PBE0 gives Sr2InPO6 [Fm-3m] a calculated band gap of 3.99 eV.

DFT (LDA) predicts that Ga2Se2Te [#166] has an elastic constant C33 of 35.77 GPa and an elastic constant C44 of 9.88 GPa.

DFT-PBEsol gives LuBiGa2O6 [#123] a bulk modulus of 197 GPa.

revTPSS gives RuCoNi [#8] ((100)-plane biaxial strain: +2.4%) a volume of 11.8 Å³/atom.

DFT (LDA) gives ordered W0.25Mo0.75Te2 [#25] (remark: doubtful: it includes the strain energy of another functional's geometry) an energy of formation of -0.23 eV/atom.

DFT-PBE gives CaCoTlIn3 [#51] a net moment of 0.00 μB/atom.

GFN1-xTB (tight binding) predicts that C2GeSi5 [Cm] has a lowest optical phonon at the zone centre (negative if imaginary) of 146.6 cm⁻¹.

DFT-PBE predicts that ordered Sc0.5In0.25Al0.25N [#8] (P = 2.5 GPa) has a volume of 11.0 Å³/atom.

WC predicts that ordered CdS0.2Se0.8 [#119] has a volume of 28.0 Å³/atom.

rev-vdW-DF2 gives hexagonal Ge2Sb2Te5 (+1% uniaxial deformation along [11-20]) a mean transverse strain of -0.279 %.

DFT-PBE predicts that NbMoN2 [#164] ((10-10)-plane biaxial strain: -1%) has a density of states within about 0.2 eV of the Fermi level of 0.380 states/eV per atom and a mean Fermi velocity of 6.127 10⁵ m/s.

DFT-HSE06 gives a two-dimensional structure of GaTe a calculated smallest direct gap of 2.386 eV.

GW (G₀W₀@PBE) gives NaBeSb [P63/mmc] a calculated band gap of 1.46 eV.

DFT-PBE predicts that YScPb [I4/mmm] has a calculated band gap of 0.00 eV.

DFT-PBEsol predicts that Rb2NiF6 [#225] (at the lattice parameters of Cs2NiF6) has a mean distance to the nearest neighbour of 2.097 Å and a mean distance from the Rb site to its 12 nearest neighbours of 3.152 Å.

rigid-ion Morse (force field) predicts that beta-Li2TiO3 [#15] ((100)-plane biaxial strain: +1%) has a volume of 9.2 Å³/atom. As measured, unstrained Li2TiO3 (C2/c) has a volume of 8.86 Å³/atom (diffraction).

DFT (LDA) predicts that Mo2SeTe3 [P3m1] (-0.75% biaxial strain in the (0001) plane) has a mean electron mass of 0.49 m_e.

DFT-PBE gives a two-dimensional structure of InCl an electron affinity of 2.46 eV.

DFT-HSE06 predicts that Sc2YInN4 [#25] has a calculated band gap of 1.80 eV.

DFT-PBEsol gives WPN3 [#38] (+2% (010) biaxial strain, out-of-plane dimension fixed) a calculated band gap of 0.00 eV.

DFT-PBEsol predicts that Pb2SnS2Te [Immm] (-1.5% biaxial strain in the (001) plane) has a volume of 26.7 Å³/atom.

SevenNet-l3i5 (machine-learned potential) gives PdPt3SiGe3 [Pm] (-1.6% biaxial strain in the (010) plane) a volume of 16.4 Å³/atom.

SCAN gives L12 ScGa3 [#221] a volume of 16.9 Å³/atom. Measurements on it find a volume of 17.17 Å³/atom (diffraction).

DFT-PBE gives PtNiCu2 [C2/m] (+1.5% biaxial strain in the (010) plane) a lattice constant a of 8.801 Å, a lattice constant b of 2.645 Å, a lattice constant c of 4.532 Å, a density of 12.23 g/cm³, a mean distance to the nearest neighbour of 2.585 Å and a shortest distance from Ni to its first shell of neighbours of 2.589 Å.

PET-MAD-S 1.6 (machine-learned potential) predicts that K6NI3 [Fm-3m] (remark: without LO-TO splitting) has a top optical phonon of 307 cm-1.

DFT-PBEsol gives Fe5Co2MnNi2 [#123] (-3% [100] uniaxial strain, lateral dimensions fixed) (remark: doubtful) an energy relative to the unstrained cell of 7.330 meV/atom.

PET-OMat-S (machine-learned potential) predicts that Nb3ZrC2 [#8] (remark: without LO-TO splitting) has a top optical phonon of 620 cm-1.

DFT-r2SCAN predicts that AuAg9In2 [#65] (P = 6 GPa) has a lattice constant a of 5.735 Å, a lattice constant b of 17.37 Å, a lattice constant c of 4.127 Å, a density of 11.29 g/cm³ and a mean distance to the nearest neighbour of 2.860 Å.

DFT-PBE predicts that SnCSi6 [P-42m] (+0.75% uniaxial strain along [001]) has an energy relative to the unstrained cell of 0.350 meV/atom and a uniaxial stress, positive in tension of 0.793 GPa.

DFT-PBE gives AgAl7 [#166] a density of states within about 0.2 eV of the Fermi level of 0.386 states/eV per atom.

vdW-DF2 gives SnFCl [#129] a volume of 21.8 Å³/atom. Experiment gives SnFCl (Pnma) a volume of 22.59 Å³/atom (diffraction).

DFT-PBE gives Pb2LaNbO6 [C2/m] (+1% biaxial strain in the (010) plane) a longest distance from Pb to its first shell of neighbours of 2.575 Å and a strain normal to the (010) plane of -0.750 %.